{"compound": "CuPt-ordered InGaP2", "space_group": "R3m", "method": "r²SCAN", "remark": "without LO-TO splitting", "top zone-centre optical mode [cm⁻¹]": 358, "experiment": "InGaP2 (alloy, F-43m): highest zone-centre phonon 372 cm⁻¹ (infrared transmission)"}